Simulation summary

[GGA-PBEsol] Mg₂SnS₃ (magnesium tin sulfide) (Immm, no. 71), (010) facet, t_film = 11.0 Å: ionization potential (IP) = 4.48 eV
[GGA-PBEsol] IrPtCu2Al8 (P422): ρ_calc = 6.685 g/cm³, average nearest-neighbor distance = 2.536 Å, lattice parameter a = 6.062 Å, unit-cell parameter c = 4.936 Å, mean interatomic distance between platinum and its 10 nearest neighbouring atoms = 2.587 Å, mean interatomic distance between iridium and its 10 nearest neighbouring atoms = 2.550 Å
[HSE06@PBE] BaSeS (Cc), (010) surface, 7.2 Å film: calculated direct band gap = 2.076 eV
[r²SCAN+rVV10] ThFe2CSi (Cmcm), (100) surface, 5.8 Å film (remark: doubtful): WF = 3.97 eV
[GGA-PBE] Ba₃AlNbO₇ (barium aluminum niobium oxide) (I4mm, no. 107), neutral oxygen vacancy defect (site 5 of 5), 24-atom supercell, elemental reference states (remark: doubtful: it includes the strain energy of another functional's geometry): ΔEf = 5.53 eV
[PET-OMat-S+D3(BJ) (machine-learned potential)] YScN₂ (yttrium scandium nitride) (P4/mmm, no. 123): Hill-averaged shear modulus GH = 138.1 GPa, E_Hill = 327.8 GPa, stiffness matrix element C11 = 356.4 GPa, stiffness matrix element C12 = 85.09 GPa, stiffness matrix element C13 = 80.19 GPa, stiffness matrix element C33 = 367.6 GPa
[GGA-PBEsol] intermetallic PdSn₄ (Ccce, no. 68), (001) facet, t_film = 12.8 Å: density of electronic states g(E) within roughly 0.2 eV on either side of the Fermi level = 0.471 states/eV per atom
[GGA-PBE] Zn₂SeTe (P3m1, no. 156), (112̄0) facet, t_film = 4.2 Å: specific surface energy = 0.16 J m⁻²
[WC] ZnSnCTe (R3m, no. 160), (112̄0) facet, t_film = 5.7 Å: specific surface energy = 0.46 J m⁻²
[DFT-LDA] La, slab cut parallel to the (0001) plane, approximately 9 Å thick, with Y on the outermost La sites: density of electronic states g(E) within roughly 0.2 eV on either side of the Fermi level = 2.287 states/eV per atom
[GGA-PBEsol] WNbSi₄ (tungsten niobium silicide), slab cut parallel to the (001) plane, approximately 12 Å thick, with Al on the outermost Si sites: WF = 3.30 eV
[optB88-vdW] Pb₆SiO₈ (P6₃mc, no. 186), neutral silicon-on-lead antisite defect (site 1 of 2), 30-atom supercell, elemental reference states: ΔEf = -0.86 eV
[GGA-PBEsol] Sc2AlN3 (Immm), (001) surface, 9.2 Å film: average nearest-neighbor distance = 2.051 Å, separation of the film's two opposite outermost atomic planes = 7.400 Å, minimum nearest-neighbour distance = 1.961 Å
[r²SCAN+rVV10] Ge₃Sb₂Se₆ (Cm, no. 8), silicon-for-antimony substitution (site 1 of 2), substituted fraction x = 1/6: lattice parameter a = 6.750 Å, length of lattice vector b = 3.899 Å, unit-cell parameter c = 20.61 Å, average nearest-neighbor distance at the 6-coordinate dopant site = 2.779 Å, ΔV/V (per-atom volumes) = -1.571 %
[PBE+D3(BJ)] NbMoSe₄ (niobium molybdenum selenide) (Cm, no. 8), two-dimensional structure, 3 monolayers: calculated bandgap energy = 0.00 eV
[SevenNet-0 (machine-learned potential)] CrN (chromium nitride) (P6̄m2, no. 187): cell volume per atom = 8.1 Å³ per atom; vs measured: CrN (Fm-3m): volume = 8.92 Å³/atom (diffraction)
[GGA-PBE] AlPb₂NbO₆ (aluminum lead niobium oxide) (Pmm2, no. 25): cell volume per atom = 12.7 Å³ per atom
[GGA-PBEsol] CdBiS₂Cl (Pnma, no. 62): lattice parameter a = 9.387 Å, length of lattice vector b = 3.954 Å, unit-cell parameter c = 12.52 Å, ρ_calc = 6.017 g/cm³, average nearest-neighbor distance = 2.604 Å, minimum nearest-neighbour distance = 2.556 Å; vs measured: a = 9.541 Å (293.15 K, X-ray diffraction, on the paper's own axes)
[GGA-PBEsol] Mg2HgS2Se (P3m1), Br substituting for Se, 1 in 4: lattice parameter a = 4.123 Å, unit-cell parameter c = 10.24 Å, average nearest-neighbor distance at the 4-coordinate dopant site = 2.838 Å, ΔV/V (per-atom volumes) = 2.043 %
[GGA-PBEsol] Mg₂CdZn₃O₆ (magnesium cadmium zinc oxide) (Cm, no. 8), lithium-for-magnesium substitution (site 2 of 2), substituted fraction x = 1/6: substitutional energy = 3.17 eV
[GGA-PBEsol] Mg6SeTe5 (P-3m1), (10-10) surface, 7.1 Å film: ionization potential (IP) = 4.22 eV
[PET-OMat-S (machine-learned potential)] intermetallic Fe₄Co₂NiPd (Pmma, no. 51) (remark: doubtful: it relaxed to a cell whose proportions differ from the given one's by over 8%): Hill-averaged shear modulus GH = 51.46 GPa, E_Hill = 140.4 GPa, largest normal-mode wavenumber at the simulation cell's Brillouin-zone center = 275.7 cm^-1, E_mix (ref. Fe₂CoNi and Fe₂CoPd, both Pmma) = 32.03 meV per atom, ν (Hill average) = 0.364, speed of sound (longitudinal, polycrystalline) = 5.263 km/s
[PET-MAD-S 1.6 (machine-learned potential)] intermetallic RhCuAl₄ (I422, no. 97), cadmium-for-aluminum substitution, substituted fraction x = 1/16: substitutional energy = 0.71 eV
[GGA-PBEsol] MnP-type NiGe, (010) facet, t_film = 6.9 Å: density of electronic states g(E) within roughly 0.4 eV on either side of the Fermi level = 0.521 states/eV per atom